First-principles data

| Formula | Space group | System | Theory | Remark | Theoretical band gap [eV] | experiment |
|---|---|---|---|---|---|---|
| Sc2TaNbO8 | C222 | - | HSEsol | - | 3.65 | - |
| berlinite aluminum orthophosphate | P3$_1$21 | - | HSE06@PBE | - | 7.46 | AlPO4 (phase not stated): optical gap 8.1 eV |
| HgTe | P3221 | (10-10) surface, 15.1 Å film | GGA-PBE | doubtful | 0.88 | bulk HgTe (phase not stated): band gap 0.0 eV (zero-gap material) |
| nickel tin antimonide (NiSnSb$_2$) | R3m | - | GGA-PBEsol | - | 0.00 | - |
| 3C-carborundum | - | - | HSE06 | - | 2.26 | band gap 2.39 eV (3C, 298 K) |
| zirconium orthosilicate(110) slab | F$\bar{4}$3m | d$_{slab}$ = 8.8 Å | HSE06@PBE | - | 2.78 | bulk ZrSiO4 (I41/amd): band gap 7.1 eV (estimate from synchrotron-excited luminescence spectra) |
| ordered W$_{0.5}$Mo$_{0.5}$Se$_2$ | Pmmn | two-dimensional crystal, 2 monolayers | rev-vdW-DF2 | - | 1.24 | W0.5Mo0.5Se2 (monolayer, P63/mmc): optical gap 1.65 eV (monolayer, 12 K, photoluminescence) |
| α-cristobalite silicon dioxide | - | - | GGA-PBEsol | - | 5.53 | SiO2 (phase not stated): band gap 9.0 eV (300 K) |